1. 33R-CSi [R3m], +0.8% uniaxial strain along [0001]: PET-OMAD-S+D3(BJ) (machine-learned potential) volume 10.2 Å³ per atom [experiment: unstrained CSi (P3m1): volume = 10.34 Å³/atom (diffraction)]
2. Ge2Sc2Te5 [P-3m1], +1% biaxial strain in the (0001) plane: rev-vdW-DF2 volume 28.9 Å³ per atom
3. AgLi2 [P6/mmm]: PBE volume 16.4 Å³ per atom
4. ordered ZrS1.25Se0.75 [P3m1]: PET-OMat-S+D3(BJ) (machine-learned potential) volume 22.8 Å³ per atom
5. Mo2ReS8W [Pmm2], +0.75% uniaxial strain along [001]: PBE+D3(BJ) volume 17.3 Å³ per atom
6. ordered Ti0.5Zr0.5N [P4/mmm]: PBEsol volume 10.7 Å³ per atom
7. AlO3Sc [I4/mcm]: PBEsol volume 9.3 Å³ per atom [experiment: AlO3Sc (Pnma): volume = 9.30 Å³/atom (293 K, diffraction)]
8. Al2GaInO6 [R3], +0.8% biaxial strain in the (0001) plane: MACE-MPA-0+D3(BJ) (machine-learned potential) volume 9.9 Å³ per atom
9. KO3Sb [R-3]: LDA volume 15.1 Å³ per atom [experiment: volume = 15.11 Å³/atom (diffraction)]
10. ordered K0.5Li0.5Te [P63/mmc]: r²SCAN volume 35.2 Å³ per atom
11. AuIrLa2Si2 [Imm2], -1.5% uniaxial strain along [100]: PET-OMAD-S (machine-learned potential) volume 21.9 Å³ per atom
12. CoNi4Si10 [Immm], -1% biaxial strain in the (100) plane: PET-OMat-S (machine-learned potential) volume 13.0 Å³ per atom